{"formula": "4H-ZnS", "case": "started as P63mc", "xc": "DFT-PBEsol", "average volume per atom [A^3/atom]": 19.1, "measured": "volume = 19.81 Å³/atom (4-layer polytype, diffraction)"}
{"formula": "orthorhombic perovskite TiBaO3", "xc": "DFT-r2SCAN", "average volume per atom [A^3/atom]": 13.0, "measured": "volume = 12.85 Å³/atom (diffraction)"}
{"formula": "CdLiC12", "sg": "P6/mmm", "xc": "DFT-PBE", "remark": "doubtful: it relaxed to a cell whose proportions differ from the given one's by over 8%", "average volume per atom [A^3/atom]": 13.6}
{"formula": "Ta2CoO6", "sg": "P4_2/mnm", "case": "no spin", "xc": "DFT-r2SCAN", "average volume per atom [A^3/atom]": 10.9, "measured": "Ta2CoO6 (P42/mnm): volume = 11.43 Å³/atom (diffraction)"}
{"formula": "AlAs", "xc": "DFT (LDA)", "average volume per atom [A^3/atom]": 22.5, "measured": "volume = 22.67 Å³/atom (diffraction)"}
{"formula": "NbZrHfS6", "sg": "P3m1", "xc": "PBE+D3(BJ)", "average volume per atom [A^3/atom]": 20.5}
{"formula": "BP", "sg": "P63/mmc", "case": "-1% uniaxial strain along [1-100]", "xc": "vdW-DF-cx", "average volume per atom [A^3/atom]": 15.6, "measured": "unstrained BP (F-43m): volume = 11.68 Å³/atom (diffraction)"}
{"formula": "Hf3N4", "sg": "I-43d", "xc": "SevenNet-l3i5 (machine-learned potential)", "average volume per atom [A^3/atom]": 15.7}
{"formula": "In2Pt", "sg": "Fm-3m", "xc": "DFT-PBE", "average volume per atom [A^3/atom]": 22.6, "measured": "volume = 21.37 Å³/atom (diffraction)"}
{"formula": "Rh", "xc": "DFT-PBE", "average volume per atom [A^3/atom]": 14.1, "measured": "volume = 13.75 Å³/atom (diffraction)"}
{"formula": "LuCaBaAsO6", "sg": "P4_2/mmc", "xc": "DFT-PBE", "average volume per atom [A^3/atom]": 13.1}
{"formula": "ordered Zr0.25Ti0.75N", "sg": "Pm-3m", "xc": "DFT-PBEsol", "average volume per atom [A^3/atom]": 10.0}
{"formula": "α-NiS", "sg": "P6_3/mmc", "case": "+2% uniaxial strain along [1-100]", "xc": "DFT (LDA)", "average volume per atom [A^3/atom]": 12.5, "measured": "unstrained NiS (P63/mmc): volume = 13.71 Å³/atom (300 K, diffraction)"}
{"formula": "ordered Ta0.8Nb0.2C", "sg": "R-3m", "case": "-2% uniaxial strain along [0001]", "xc": "DFT-PBE", "average volume per atom [A^3/atom]": 11.1}
{"formula": "Ba2SbTaO6", "sg": "P4/mmm", "xc": "DFT-PBEsol", "average volume per atom [A^3/atom]": 14.9}
{"formula": "AuCd2Ag4Pd", "sg": "R-3m", "xc": "MACE-MPA-0 (machine-learned potential)", "average volume per atom [A^3/atom]": 18.4}
{"formula": "Ta5MoC6", "sg": "Cmmm", "xc": "MACE-MPA-0 (machine-learned potential)", "average volume per atom [A^3/atom]": 11.1}
{"formula": "ordered Sc0.75Ga0.25N", "sg": "P4/mmm", "xc": "DFT (LDA)", "average volume per atom [A^3/atom]": 10.6}
{"formula": "wurtzite MgTe", "case": "-1.2% biaxial strain in the (0001) plane", "xc": "DFT-PBE", "average volume per atom [A^3/atom]": 33.9, "measured": "unstrained MgTe (P63mc): volume = 33.00 Å³/atom (diffraction)"}
{"formula": "ordered WSe1.75Te0.25", "sg": "P3m1", "xc": "GFN1-xTB (tight binding)", "average volume per atom [A^3/atom]": 18.9}
{"formula": "Cr8Zn3FeO16", "sg": "Pmm2", "xc": "PBE+U", "average volume per atom [A^3/atom]": 10.9}
{"formula": "Ir6LaLuB4", "sg": "P6/mmm", "case": "-1.5% uniaxial strain along [0001]", "xc": "DFT-PBE", "average volume per atom [A^3/atom]": 13.7}
{"formula": "H2HfWO6", "sg": "R-3", "xc": "DFT-PBEsol", "average volume per atom [A^3/atom]": 9.0}
{"formula": "NiPtFe2", "sg": "P2/m", "xc": "DFT-PBE", "average volume per atom [A^3/atom]": 12.8}